Calculated properties

| compound | space group | case | method | remark | result | experimental value |
|---|---|---|---|---|---|---|
| KNaTlPO4 | No. 82 | - | PBEsol | - | m_e* 0.78 mₑ | - |
| OsInO4 | No. 14 | - | SCAN | - | magnetic moment per atom 0.4 μB per atom | - |
| Nb3Pd | Cmmm | (010) surface, 8.7 Å film | HSE12s | - | work function Φ 4.3 eV | - |
| Ta5C2N3 | No. 8 | neutral vacancy on the tantalum sublattice (site 1 of 5), supercell size: 30 atoms | HSE06 | - | electronic DOS in a window of about ±0.4 eV centered on the Fermi energy 0.339 states/eV per atom | - |
| Au4Cu2Zn3 | - | (001)-oriented slab, slab thickness of about 12 Å, indexed in the ordered cell, Au atoms nearest the surface replaced with Pd | vdW-DF-cx | doubtful | electronic DOS in a window of about ±0.2 eV centered on the Fermi energy 0.298 states/eV per atom | - |
| CrTiZrN3 | No. 107 | (110) face, thickness t = 6.5 Å | PBEsol | - | work function Φ 2.9 eV | - |
| HgZnS2 | P-4m2 | Ga substituting for Hg, 1 in 8 | HSE06 | - | calculated maximum gap around the Fermi energy 1.528 eV; calculated energy gap between occupied and unoccupied states 0.000 eV | - |
| ZrTiCu | P4/nmm | (100) surface, 7.6 Å film | r2SCAN | - | calculated band gap 0.0 eV | - |
| Ba3W2O9 | R-3c | - | r2SCAN | - | formation energy per atom -2.9 eV/atom | - |
| Fe5CoAu2N2 | No. 139 | - | PBEsol | - | magnetic moment per atom 1.3 μB per atom | - |
| UGeTe | No. 139 | - | HISS | - | maximum site-projected spin moment 1.942 Bohr magnetons | ordered moment = 1.5 μB (for U, 4 K, neutron powder diffraction) |
| CaMgAg6 | No. 25 | - | PBEsol | - | electronic DOS in a window of about ±0.4 eV centered on the Fermi energy 0.325 states/eV per atom | - |